[r²SCAN+rVV10] tetragonal ZnSc2GeO6 in I4/m, at the lattice parameters of ZnGa2GeO6: hole eff. mass (directional harmonic avg.) = 1.129 m₀
[LDA] Cs2AgBiCl6 double perovskite in Fm-3m, (111) in-plane biaxial strain of -3.6%: hole eff. mass (directional harmonic avg.) = 0.323 m₀, E_strained − E_unstrained = 10.21 meV per atom, avg. in-plane stress (+ = tension) = -1.599 GPa
[PBE+D3(BJ)] tetragonal ordered Na0.5Li0.5H in P4/mmm, (001) in-plane biaxial strain of -1%: hole eff. mass (directional harmonic avg.) = 0.651 m₀, E_strained − E_unstrained = 0.574 meV per atom, avg. in-plane stress (+ = tension) = -0.816 GPa
[PBE] monoclinic Tl2ZnTiS4 in C2/m: hole eff. mass (directional harmonic avg.) = 0.559 m₀
[revTPSS] LiInSe2 in R-3m (remark: doubtful): hole eff. mass (directional harmonic avg.) = 0.552 m₀
[PBEsol] orthorhombic Pb2ZrSnO6 in Amm2 (remark: doubtful): hole eff. mass (directional harmonic avg.) = 0.640 m₀
[r2SCAN] triclinic ordered Sn0.25Si0.25Ge0.5O2 in P-1, (001) in-plane biaxial strain of -0.5%: hole eff. mass (directional harmonic avg.) = 1.343 m₀, E_strained − E_unstrained = 0.817 meV per atom, avg. in-plane stress (+ = tension) = -2.291 GPa
[r2SCAN] orthorhombic ordered Sn0.5Ge0.5O2 in Cmmm, (010) in-plane biaxial strain of +3%: hole eff. mass (directional harmonic avg.) = 1.401 m₀, E_strained − E_unstrained = 36.34 meV per atom, avg. in-plane stress (+ = tension) = 17.26 GPa
[PBE+D3(BJ)] trigonal CdB2I8 in P-3m1, at the lattice parameters of ZnB2I8: hole eff. mass (directional harmonic avg.) = 1.206 m₀
[LDA] InAlN2 in R3m, on the lattice of InGaN2: hole eff. mass (directional harmonic avg.) = 0.300 m₀
[SCAN] monoclinic HfGeSiO6 in P2 (remark: doubtful): hole eff. mass (directional harmonic avg.) = 2.585 m₀
[GFN1-xTB (tight binding)] MoSSe in P-6m2, -1% uniaxial strain along [11-20] (remark: doubtful): hole eff. mass (directional harmonic avg.) = 1.478 m₀
[PBE] cadmoselite (CdSe): hole eff. mass (directional harmonic avg.) = 0.181 m₀, G_VRH = 14.68 GPa, E_VRH = 39.67 GPa, second-order elastic constant C11 = 65.39 GPa, second-order elastic constant C12 = 37.22 GPa; vs lab value: hole mass = 0.6 m_e, shear modulus = 15.3 GPa, Young's modulus = 50 GPa, C11 = 74.1 GPa (hexagonal, single crystal, constant electric field), C12 = 45.2 GPa
[PBE] monoclinic MgZn5O6 in Cm, (001) in-plane biaxial strain of -3.6%: hole eff. mass (directional harmonic avg.) = 0.585 m₀, E_strained − E_unstrained = 22.21 meV per atom, avg. in-plane stress (+ = tension) = -8.034 GPa
[PBE] cubic NaLaTi2O6 in Fm-3m (remark: doubtful): hole eff. mass (directional harmonic avg.) = 1.370 m₀
[BLYP] monoclinic ordered Mg0.5Zn0.5O in Cm, ε = +4.5% along [010], all other strain components zero: hole eff. mass (directional harmonic avg.) = 1.037 m₀